Simulation summary

crystal	symmetry	system	functional	remark	result	measured
Mo2ZnN	P63/mmc	-	LAK	doubtful: it includes the strain energy of another functional's geometry	ΔH_f -0.12 eV/atom	-
C6H16ClIN2Zn	C2/c	at 1 GPa	r2SCAN+D3(BJ)	-	mean atomic volume 9.8 Å³ per atom	C6H16ClIN2Zn (C2/c) at ambient pressure: volume 10.90 Å³/atom (100 K, diffraction)